Calculated properties

Calculations on palmierite-type strontium orthovanadate (-0.75% uniaxial deformation along [1-100]) with DFT (r2SCAN) yield a lattice constant a of 5.590 Å, a lattice constant c of 20.20 Å, a density of 4.468 g/cm³, a mean distance to the nearest neighbour of 1.888 Å, a shortest distance from O to its first shell of neighbours of 1.699 Å and a longest distance from O to its first shell of neighbours of 1.717 Å. In the lab, unstrained Sr3V2O8 (R-3m) shows a = 5.619, c = 20.105 Å (powder, 295 K, combined X-ray and neutron Rietveld refinement). With DFT (r2SCAN), we obtain for C4H4As8 in P2_1/c (at a pressure of 4 GPa) a lattice constant a of 9.905 Å, a lattice constant b of 5.914 Å, a lattice constant c of 11.70 Å, a density of 4.384 g/cm³, a mean distance to the nearest neighbour of 1.625 Å and a shortest distance from H to its first shell of neighbours of 1.086 Å. Calculations on Al2Ga3P4Sb in R3m (-1.5% isotropic strain within the (11-20) plane) with DFT (r2SCAN) yield a lattice constant a of 3.919 Å, a lattice constant c of 47.80 Å, a density of 3.939 g/cm³, a mean distance to the nearest neighbour of 2.362 Å, a shortest distance from Ga to its first shell of neighbours of 2.329 Å and a longest distance from Ga to its first shell of neighbours of 2.606 Å. With DFT (r2SCAN), we obtain for GaIn3TeS3 in Pm (+1% isotropic strain within the (001) plane) a lattice constant a of 4.931 Å, a lattice constant b of 4.042 Å, a lattice constant c of 10.65 Å, a density of 4.989 g/cm³, a mean distance to the nearest neighbour of 2.515 Å and a shortest distance from Ga to its first shell of neighbours of 2.326 Å. With DFT (r2SCAN), we obtain for AgYTeSe in P2/m a lattice constant a of 6.958 Å, a lattice constant b of 4.259 Å, a lattice constant c of 7.276 Å, a density of 6.221 g/cm³, a mean distance to the nearest neighbour of 2.846 Å and a β of the conventional cell of 93.01 °. With hybrid DFT (HSE06), we obtain for SnCd6O8 in Fm-3m (at a pressure of 2 GPa) a lattice constant a of 9.353 Å, a density of 7.478 g/cm³, a mean distance to the nearest neighbour of 2.216 Å and a mean distance from the Sn site to its 6 nearest neighbours of 2.076 Å. Calculations on C36H22Br3N10 in P-1 (at 0.5 GPa) with r2SCAN+D3(BJ) (remark: doubtful: two programs disagree under rVV10) yield a lattice constant a of 7.047 Å and a change in volume of -4.519 %. Experiment gives C36H22Br3N10 (P-1) a = 7.238 Å (single crystal, 293 K, single-crystal X-ray diffraction, on the paper's own axes). Calculations on Rh4La3Ge4 in Immm (-3% isotropic strain within the (001) plane) with DFT (r2SCAN) yield a lattice constant a of 4.067 Å, a lattice constant b of 4.118 Å, a lattice constant c of 26.14 Å, a density of 8.489 g/cm³, a mean distance to the nearest neighbour of 2.639 Å and a shortest distance from Ge to its first shell of neighbours of 2.436 Å. In experiments on Rh4La3Ge4 (Immm), a = 4.175, b = 4.241, c = 25.234 Å (X-ray diffraction, on the paper's own axes). In experiments on unstrained Rh4La3Ge4 (U3Ni4Si4 type, Immm), the density is 8.32 g/cm³. Calculations on TiHf2S6 in R-3 (at a pressure of 2 GPa) with r2SCAN+D3(BJ) yield a lattice constant a of 6.106 Å, a lattice constant c of 16.85 Å, a density of 5.468 g/cm³, a mean distance to the nearest neighbour of 2.451 Å and a mean distance from the Ti site to its 6 nearest neighbours of 2.434 Å. Calculations on CdIn2CaCl6 in R3 with DFT (PBEsol) yield a lattice constant a of 7.351 Å, a lattice constant c of 17.86 Å, a density of 3.546 g/cm³ and a mean distance to the nearest neighbour of 2.726 Å. With DFT (r2SCAN), we obtain for MgSn2Pb2S5 in R3m (at a pressure of 6 GPa) a lattice constant a of 3.941 Å, a lattice constant c of 49.33 Å, a density of 6.279 g/cm³, a mean distance to the nearest neighbour of 2.768 Å, a shortest distance from S to its first shell of neighbours of 2.621 Å and a longest distance from S to its first shell of neighbours of 2.921 Å. Calculations on CuAl2-type In2Ag (+0.5% uniaxial deformation along [110]) with DFT (r2SCAN) (remark: doubtful: the k-mesh, or the interpolation on it, may be too coarse) yield a lattice constant a of 6.854 Å, a lattice constant c of 5.734 Å and a mean transverse strain of -0.237 %. Experimentally, unstrained In2Ag (γ, CuAl2 type (C16), I4/mcm) has a = 6.87, c = 5.6 Å. With DFT (r2SCAN), we obtain for SnZnCu2S3Se in Cc (+1% isotropic strain within the (001) plane) a lattice constant a of 11.04 Å, a lattice constant b of 7.890 Å, a lattice constant c of 7.708 Å, a density of 4.813 g/cm³, a mean distance to the nearest neighbour of 2.327 Å and a shortest distance from Se to its first shell of neighbours of 2.455 Å. Calculations on CuAg7 in I4/mmm with DFT (PBEsol) yield a lattice constant a of 4.022 Å, a lattice constant c of 15.86 Å, a density of 10.60 g/cm³ and a mean distance to the nearest neighbour of 2.795 Å. With DFT (r2SCAN), we obtain for SnZnNi6 in P-6m2 a lattice constant a of 5.155 Å, a lattice constant c of 4.131 Å, a density of 9.368 g/cm³ and a mean distance to the nearest neighbour of 2.501 Å. With HSE06+D3, we obtain for H3PO4 in Cm (at 2 GPa) a lattice constant a of 5.607 Å, a lattice constant b of 6.267 Å, a lattice constant c of 4.475 Å, a density of 2.372 g/cm³, a mean distance to the nearest neighbour of 1.105 Å and a shortest distance from H to its first shell of neighbours of 0.972 Å. In the lab, H3PO4 (phase not stated) at ambient pressure shows a density of 2.064 g/cm³ (78 K, gas volumetry). With DFT (r2SCAN), we obtain for Al4NiRu3 in Cmmm (-0.8% uniaxial deformation along [001]) a lattice constant a of 5.885 Å, a lattice constant b of 11.77 Å, a lattice constant c of 2.977 Å, a density of 7.569 g/cm³, a mean distance to the nearest neighbour of 2.537 Å and a shortest distance from Ni to its first shell of neighbours of 2.569 Å. With DFT (r2SCAN), we obtain for chromium diboride in R-3m (+2.4% isotropic strain within the (10-10) plane) a lattice constant a of 2.904 Å, a lattice constant c of 19.57 Å, a density of 5.050 g/cm³, a mean distance to the nearest neighbour of 1.866 Å, a shortest distance from Cr to its first shell of neighbours of 2.124 Å and a longest distance from Cr to its first shell of neighbours of 2.261 Å. In the lab, unstrained CrB2 (AlB2 type, P6/mmm) shows a density of 5.16 g/cm³ (X-ray density). Calculations on zirconium(IV) molybdate in P-3m1 (+2% uniaxial deformation along [1-100]) with HSE06+D3 yield a lattice constant a of 5.945 Å, a lattice constant c of 5.964 Å, a density of 3.791 g/cm³, a mean distance to the nearest neighbour of 1.772 Å, a shortest distance from Zr to its first shell of neighbours of 2.075 Å and a longest distance from Zr to its first shell of neighbours of 2.086 Å. Measurements on unstrained ZrMo2O8 (monoclinic, C2/c) find a density of 4.771 g/cm³ (powder, X-ray density, X-ray diffraction). Calculations on Ga2ScYO6 in P-3 with DFT (r2SCAN) yield a lattice constant a of 5.877 Å, a lattice constant c of 11.65 Å, a density of 5.281 g/cm³ and a mean distance to the nearest neighbour of 1.983 Å. Calculations on Ho2CN2O2 in P-3m1 (at a pressure of 5 GPa) with DFT (PBEsol) yield a lattice constant a of 3.630 Å, a lattice constant c of 8.011 Å, a density of 7.301 g/cm³, a mean distance to the nearest neighbour of 1.775 Å, a shortest distance from N to its first shell of neighbours of 1.229 Å and a longest distance from N to its first shell of neighbours of 1.229 Å. Calculations on C26H10F2N4S2 in P-1 with HSE06+D3 yield a lattice constant a of 7.213 Å, a lattice constant b of 7.864 Å, a lattice constant c of 9.038 Å, a density of 1.577 g/cm³, a mean distance to the nearest neighbour of 1.216 Å and a shortest distance from H to its first shell of neighbours of 1.080 Å. Measurements on it find a = 7.163, b = 7.947, c = 9.111 Å (single crystal, 294 K, single-crystal X-ray diffraction, on the paper's own axes). With hybrid DFT (HSE06), we obtain for CuAg2PO4 in P1 (-0.8% uniaxial deformation along [001]) a lattice constant a of 4.935 Å, a lattice constant b of 4.932 Å, a lattice constant c of 5.430 Å, a density of 5.881 g/cm³, a mean distance to the nearest neighbour of 1.785 Å and a shortest distance from Ag to its first shell of neighbours of 2.326 Å. With DFT (r2SCAN), we obtain for InNiLa2Mg in P4/mmm a lattice constant a of 5.299 Å, a lattice constant c of 5.000 Å, a density of 5.626 g/cm³, a mean distance to the nearest neighbour of 2.788 Å, a shortest distance from La to its first shell of neighbours of 2.649 Å and a longest distance from La to its first shell of neighbours of 2.649 Å. Calculations on Al3VZr2 in R-3m (ferromagnetic order) with DFT (PBEsol) yield a lattice constant a of 5.279 Å, a lattice constant c of 12.87 Å, a density of 5.042 g/cm³ and a mean distance to the nearest neighbour of 2.768 Å. With DFT (r2SCAN), we obtain for SrY2F8 in P4/mmm a lattice constant a of 5.383 Å, a lattice constant c of 5.857 Å, a density of 4.084 g/cm³ and a mean distance to the nearest neighbour of 2.304 Å. With r2SCAN+D3(BJ), we obtain for C16H30Si2 in P-1 (at 1.5 GPa) a lattice constant a of 5.910 Å, a lattice constant c of 8.622 Å, a density of 1.207 g/cm³, a mean distance to the nearest neighbour of 1.149 Å, a shortest distance from Si to its first shell of neighbours of 1.862 Å and a longest distance from Si to its first shell of neighbours of 1.882 Å. When C16H30Si2 (P-1) is measured, a = 6.363, b = 8.963, c = 9.157 Å (single crystal, 178 K, single-crystal X-ray diffraction, on the paper's own axes). With DFT (r2SCAN), we obtain for Y2SrBaO5 in P-1 (+1.5% isotropic strain within the (001) plane) a lattice constant a of 6.568 Å, a lattice constant b of 6.622 Å, a lattice constant c of 8.154 Å, a density of 5.254 g/cm³, a mean distance to the nearest neighbour of 2.328 Å and a shortest distance from Y to its first shell of neighbours of 2.204 Å. With DFT (PBEsol), we obtain for CoPt5 in P4/mmm a lattice constant a of 2.728 Å, a lattice constant c of 11.56 Å, a density of 19.98 g/cm³ and a mean distance to the nearest neighbour of 2.664 Å. With hybrid DFT (HSE06), we obtain for InLaS2 in R-3m a lattice constant a of 4.245 Å, a lattice constant c of 22.33 Å, a density of 4.543 g/cm³, a mean distance to the nearest neighbour of 2.992 Å, a shortest distance from In to its first shell of neighbours of 3.281 Å and a longest distance from In to its first shell of neighbours of 3.281 Å. Calculations on C16H11IO in P1 (at a pressure of 2 GPa) with r2SCAN+D3(BJ) yield a lattice constant a of 3.774 Å, a lattice constant b of 6.855 Å, a lattice constant c of 11.45 Å, a density of 2.091 g/cm³, a mean distance to the nearest neighbour of 1.179 Å and a shortest distance from C to its first shell of neighbours of 1.077 Å. Calculations on FeCuCaGe2 in I-4m2 (+2.4% isotropic strain within the (001) plane) with DFT (PBEsol) (remark: not the ground state) yield a lattice constant a of 4.153 Å, a lattice constant c of 10.01 Å, a density of 5.862 g/cm³, a mean distance to the nearest neighbour of 2.566 Å, a shortest distance from Ca to its first shell of neighbours of 3.206 Å and a longest distance from Ca to its first shell of neighbours of 3.252 Å.